Formula	Space group	System	measured	Functional	Remark	Result
ordered Mg0.25Zn1.75Si	P-43m	-	-	r²SCAN+D4	-	energy of mixing from Mg2Si and Zn2Si in the Fm-3m structure 6.448 meV/atom
Ge2SSe2Te	P3m1	-	-	r²SCAN	doubtful: it includes the strain energy of another functional's geometry	formation energy -0.1 eV per atom
Cd3MgS2Te2	R3m	-	-	PET-OMAD-S (machine-learned potential)	-	bulk modulus 47 GPa
TlPd5	Cmmm	-	-	PBEsol+SOC	-	density of states within about 0.2 eV of the Fermi level 0.988 states/eV per atom
GaLiBe2Se4	I-42m	-	-	LDA	-	mean electron effective mass 0.45 electron masses
CaBaOS	P63mc	-	-	AK13	-	mean electron effective mass 1.97 electron masses
Ag2AcBSeS3	P1	-	-	r²SCAN	-	formation energy -1.0 eV per atom
InHgCl	F-43m	-	-	LDA	-	mean electron effective mass 0.53 electron masses
Cu2SrO2	I41/amd	-	density 5.51 g/cm³ (single crystal, direct density measurement), a = 5.469, c = 9.826 Å (powder)	PBEsol	doubtful	density 5.706 g/cm³; lattice constant c 9.779 Å
Y6BiO12	R-3	-1.5% biaxial strain in the (11-20) plane	-	HSE06	-	volume 14 Å³ per atom
SrIr3B2	P6/mmm	-	-	MACE-MPA-0 (machine-learned potential)	without LO-TO splitting	highest zone-center phonon frequency 590 cm⁻¹
ZnTi2Ge3	Amm2	biaxial ε∥ = +1%, (100) plane	-	PBEsol	-	density of states within about 0.2 eV of the Fermi level 0.505 states/eV per atom; energy relative to the unstrained cell 1.902 meV/atom; mean in-plane stress, positive in tension 1.929 GPa